Simulation summary

According to AM05+SOC, CuAu-type NbIr has a calculated VBM–CBM gap of 0.0 eV. Measurements on NbIr (phase not stated) find a band gap of 0 eV (a metal, no gap). At the BEEF-vdW level, Fe5Hg [Cmmm] shows a calculated VBM–CBM gap of 0.0 eV. At the B1WC level, ordered Ge0.5Si0.5O2 [Cmmm] shows a calculated VBM–CBM gap of 5.1 eV. According to HSE03+SOC, Sc6AlGaO [P4/nmm] has a calculated VBM–CBM gap of 0.0 eV. According to HSE06 hybrid DFT, ZrTiSn2Se2 [P4mm] (4 GPa) has a calculated VBM–CBM gap of 0.0 eV. According to DD-PBE0, tetragonal tungsten bronze K2LaNb5O15 [P4/mbm] (-1.2% isotropic strain within the (001) plane) has a calculated VBM–CBM gap of 3.5 eV. At the PBEsol+DMFT level, Mn3Sn2O2 [R-3m] shows a calculated VBM–CBM gap of 0.0 eV. At the HSE12s level, Co2AgS4 [Fd-3m] shows a calculated VBM–CBM gap of 0.0 eV. According to HSE06 hybrid DFT, wolframite-type ScTaO4 has a calculated VBM–CBM gap of 5.8 eV. According to DFT-LDA, SbGaBr6 [R-3] has a calculated VBM–CBM gap of 1.3 eV. At the DFT-LDA level, Y2ScAlN4 [C2/m] (+2% uniaxial strain along [010], other dimensions held) (remark: doubtful: the gap is so narrow that the bands may be crossed or inverted) shows a calculated VBM–CBM gap of 0.1 eV. According to HSE06 hybrid DFT, In5AlP5As [P3m1] (fixed In5AlP5Sb cell) has a calculated VBM–CBM gap of 1.0 eV. At the HSE06 hybrid DFT level, orthorhombic CdP2 (-1% isotropic strain within the (100) plane) shows a calculated VBM–CBM gap of 2.1 eV. When unstrained CdP2 (P43212) is measured, the band gap is 2.06 eV (single crystal, 300 K). According to HSE06 hybrid DFT, Hf2Ti2IrCu [P4/mmm] (-2.4% isotropic strain within the (001) plane) has a calculated VBM–CBM gap of 0.0 eV. According to PBEsol+DMFT, Cr5Ga2C3 [R-3m] has a calculated VBM–CBM gap of 0.0 eV. According to rev-vdW-DF2, In3Ga2BSb6 [P3m1] (+2% isotropic strain within the (11-20) plane) has a calculated VBM–CBM gap of 0.0 eV.